Computed values

[r²SCAN] LiAgGa2Se3Te (P1, triclinic): V/N = 25.6 A^3/atom
[rSCAN] Nb6CN5 (P-31m, trigonal): V/N = 10.7 A^3/atom
[GFN1-xTB (tight binding)] Bi3AsSe6 (R3m, rhombohedral): V/N = 24.7 A^3/atom
[PET-OMat-S+D3(BJ) (machine-learned potential)] ordered MgSb1.5As0.5 (C2, monoclinic) (remark: doubtful: it relaxed to a cell whose proportions differ from the given one's by over 8%): V/N = 27.3 A^3/atom
[GGA-PBEsol] LiBa4CuC2O10 (I-42m, tetragonal), under uniaxial strain of +0.75% in the [100] direction: V/N = 13.8 A^3/atom
[GGA-PBEsol] Hf2Sn (Cmmm, orthorhombic), biaxially strained by +2% in the (100) plane: V/N = 21.3 A^3/atom
[rigid-ion Morse (force field)] rhombohedral barium titanate, biaxially strained by +1% in the (10-10) plane (remark: doubtful): V/N = 13.0 A^3/atom [measured: unstrained BaTiO3 (R3m): volume 12.84 Å³/atom (diffraction)]
[HSE] AuPd2 (Fm-3m): V/N = 19.3 A^3/atom